Computed values

| crystal | space group | system | theory | result | experimental value |
|---|---|---|---|---|---|
| NiW | P4/mmm, tetragonal | (110)-oriented surface, film thickness 9.3 Å | LDA | work function 4.67 eV | - |
| α-Ti | - | - | GGA-PBE | lattice parameter a 2.937 Å; lattice parameter c 4.656 Å | a = 2.951, c = 4.683 Å (polycrystal, X-ray diffraction) |